First-principles data

CsK3Au2Bi2 (Pm) was studied in GGA-PBEsol, where its energy of formation equals -0.39 eV/atom. Within LDA, BeZnI₃Br (P1) is found to have a calculated band gap of 3.02 eV. selenium dioxide (SeO₂) (Pmc2₁) (uniaxial strain ε = +2% along [010]) was studied in r2SCAN+D3(BJ), where its energy relative to the unstrained cell equals 0.571 meV/atom and its uniaxial stress, positive in tension equals 0.642 GPa. Within PET-OMat-S (machine-learned potential), aluminum nitride (AlN) (F4̄3m) ((001) plane strained biaxially by +1.5%) is found to have a mean lattice thermal conductivity at 300 K of 241.2 W/(m K), a lattice thermal conductivity across the c axis at 300 K of 244.1 W/(m K), a lattice thermal conductivity along the c axis at 300 K of 235.4 W/(m K) and a mean lattice thermal conductivity at 300 K with a single isotope of each element of 241.6 W/(m K). In the lab, unstrained AlN (P63mc) shows a thermal conductivity of 170 W/(m K) (packaging material). In the lab, unstrained AlN (wurtzite, P63mc) shows a thermal conductivity of 2.5 W/(cm K) (single crystal, 300 K). ZrTa₃Si₄Te₄ (I4mm) was studied in rVV10, where its density of states within about 0.4 eV of the Fermi level equals 0.396 states/eV per atom. Within r²SCAN, Fr₂ZnF₅ (P4/mmm) (ε = +2% along [110], all other strain components zero) is found to have a lowest optical phonon at the zone centre (negative if imaginary) of 41.68 cm⁻¹. Within vdW-DF2, CsAgSi₂ (P4₂/mmc) is found to have a calculated band gap of 0.78 eV. RuRhGaGe (F4̄3m) was studied in OFR2, where its volume equals 13.5 Å³/atom. BeAl2SiP4 (I-42m) was studied in PET-OMat-S (machine-learned potential), where its shear modulus (Hill average) equals 56.70 GPa, its Young's modulus (Hill average) equals 139.2 GPa, its elastic constant C11 equals 136.1 GPa, its elastic constant C12 equals 56.00 GPa, its elastic constant C13 equals 59.20 GPa and its elastic constant C33 equals 145.7 GPa. mercury(II) hexafluorosilicate (HgSiF₆) (R3̄) was studied in HSE06+BSE, where its binding energy of the lowest direct exciton equals 2.229 eV, its energy of the lowest bright exciton equals 4.534 eV and its refractive index at 589 nm with excitons equals 1.571. Fe₃Ni₃Sb₂As (P6̄) was studied in r²SCAN (remark: not the ground state), where its volume equals 14.8 Å³/atom. Within RS-DDH, SrZn₂O₃ (Immm) ((001) plane strained biaxially by -3%) is found to have a calculated smallest direct gap of 4.134 eV. Br (R-3m) was studied in HSE06+D3, where its calculated smallest direct gap equals 2.183 eV. Within PET-OMat-S (machine-learned potential), B₅PAs₂Sb₂ (Imm2) is found to have a shear modulus (Hill average) of 98.86 GPa, a Young's modulus (Hill average) of 231.3 GPa, a Poisson's ratio (Hill average) of 0.170, a Vickers hardness (empirical estimate) of 14.93 GPa, a longitudinal speed of sound in a polycrystal of 6.893 km/s and a transverse speed of sound in a polycrystal of 4.348 km/s. Pd₉CdIn₂ (P3̄m1) was studied in PET-MAD-S 1.6 (machine-learned potential), where its shear modulus (Hill average) equals 41.35 GPa, its Young's modulus (Hill average) equals 112.8 GPa, its highest zone-centre vibration of the computed cell equals 196.4 cm⁻¹, its energy of mixing from Pd3In and Pd3Cd in the Pm-3m structure equals -1.743 meV/atom, its Poisson's ratio (Hill average) equals 0.364 and its longitudinal speed of sound in a polycrystal equals 4.142 km/s. Within PET-OMat-S (machine-learned potential), Sr₄Pt (P2/m) (at the lattice parameters of Ba₄Pt) is found to have a lowest optical phonon at the zone centre (negative if imaginary) of 26.45 cm⁻¹. Ca₂MnN₂ (C2/m) was studied in optB88-vdW, where its net moment equals 0.00 μB/atom. Sc₂TeSe (P6̄m2) was studied in SG4, where its calculated band gap equals 0.00 eV. Within WC, LaZr2Ir2 (I4/mmm) is found to have a volume of 22.3 Å³/atom. BeCu₂GeTe₄ (I4̄) was studied in PET-OMat-S (machine-learned potential), where its energy of formation equals -0.17 eV/atom. Within HSE06, Cu₃TaS₃Te (R3m) (shear strain of +3.38% between the [0001] and [11̄00] directions) is found to have a mean distance to the nearest neighbour of 2.358 Å, a shortest distance from Cu to its first shell of neighbours of 2.339 Å and a longest distance from Cu to its first shell of neighbours of 2.888 Å. C11b molybdenum digermanide (ε = +1.6% along [001], all other strain components zero) was studied in r²SCAN, where its mean distance to the nearest neighbour equals 2.686 Å, its shortest distance from Ge to its first shell of neighbours equals 2.678 Å and its longest distance from Ge to its first shell of neighbours equals 2.822 Å. Ta₄NiCo (I422) (uniaxial strain ε = +1% along [001]) was studied in SevenNet-l3i5 (machine-learned potential), where its lowest optical phonon at the zone centre (negative if imaginary) equals 74.72 cm⁻¹. YAu4 (I4/mmm) was studied in HSE06, where its energy of formation equals -0.54 eV/atom. Ti₂CGe (R3m) was studied in MS-B86bl (remark: doubtful: it includes the strain energy of another functional's geometry), where its energy of formation equals -0.84 eV/atom. Within TM, Hf2MoPt (P4/mmm) is found to have a volume of 17.7 Å³/atom. Within HSE06, zinc oxide (ZnO) ((101̄0) plane strained biaxially by +1.6%) is found to have a calculated band gap of 2.24 eV. When unstrained ZnO (P63mc) is measured, the band gap is 3.4 eV. In4Al4NAs7 (R3m) was studied in PET-MAD-S 1.6 (machine-learned potential), where its elastic constant C44 equals 29.12 GPa, its Poisson's ratio (Hill average) equals 0.289, its Vickers hardness (empirical estimate) equals 5.003 GPa, its longitudinal speed of sound in a polycrystal equals 4.812 km/s, its transverse speed of sound in a polycrystal equals 2.622 km/s and its elastic Debye temperature equals 302.7 K. AgCo₄Sn (F4̄3m) was studied in PBEsol+SOC, where its density of states within about 0.2 eV of the Fermi level equals 1.427 states/eV per atom, its largest spin moment on one atom equals 1.484 μB and its largest orbital moment on one atom, in size equals 0.088 μB. Within GGA-PBEsol, InGa3Sb2As2 (Pm) is found to have a shear modulus (Hill average) of 30.26 GPa, a Young's modulus (Hill average) of 76.74 GPa, a highest zone-centre vibration of the computed cell of 242.8 cm⁻¹, an energy of mixing from InGa3Sb4 and InGa3As4 in the Pm structure of 24.29 meV/atom, a Poisson's ratio (Hill average) of 0.268 and a Vickers hardness (empirical estimate) of 4.569 GPa. TiAuIn (F4̄3m) was studied in WC, where its hole mass (harmonic mean over directions) equals 0.973 m_e, its shear modulus (Hill average) equals 41.53 GPa, its Young's modulus (Hill average) equals 111.5 GPa, its elastic constant C11 equals 159.7 GPa and its elastic constant C12 equals 96.33 GPa. InBSb₂ (P4̄m2) was studied in GGA-PBEsol (remark: without LO-TO splitting), where its top optical phonon equals 493 cm-1.